DFT results

At the WC level, Ag2PbSiS2Se2 (C2) shows a computed bandgap energy of 0.67 eV.
At the HSE06 hybrid DFT level, VLaBa2O6 (Fm-3m) shows a computed bandgap energy of 2.96 eV.
According to HSE06 hybrid DFT, CdCa4SrSe6 (C2/m) (-3.6% biaxial strain in the (010) plane) has a computed bandgap energy of 2.87 eV.
At the r²SCAN+D3(BJ) level, Sn4HfS6Se4 (P3m1) (-0.75% biaxial strain in the (0001) plane) shows a computed bandgap energy of 0.53 eV.
According to HSE06 hybrid DFT, chalcopyrite CuBS2 (-1% uniaxial strain along [110]) has a computed bandgap energy of 2.83 eV. In experiments on CuBS2 (I-42d), the optical gap is 3.61 eV (at an unstated temperature, by diffuse reflectance, on a powder).
At the r²SCAN+rVV10 level, PbZr3Sr4O12 (Im-3m) shows a computed bandgap energy of 3.32 eV.
At the DFT (PBEsol) level, Zn2InPdBa (I4mm) shows a computed bandgap energy of 0.00 eV.
According to HISS, RhMo (P2/m) (on the lattice of NbRh) has a computed bandgap energy of 0.00 eV. In the lab, unstrained RhMo (phase not stated) shows a band gap of 0 eV (a metal, no gap).
At the HSE12 level, silicon carbide (P-6m2) (-1% uniaxial strain along [0001]) shows a computed bandgap energy of 2.82 eV. Experiment gives unstrained SiC (2H, P63mc) a band gap of 3.3 eV (indirect).
At the TM level, Ga2Hf (Cmcm) shows a computed bandgap energy of 0.00 eV.
At the DFT-LDA level, CdPtF6 (R-3) shows a computed bandgap energy of 2.35 eV.
According to r2SCAN meta-GGA, Ti3MoCo2 (Fmm2) has a computed bandgap energy of 0.00 eV.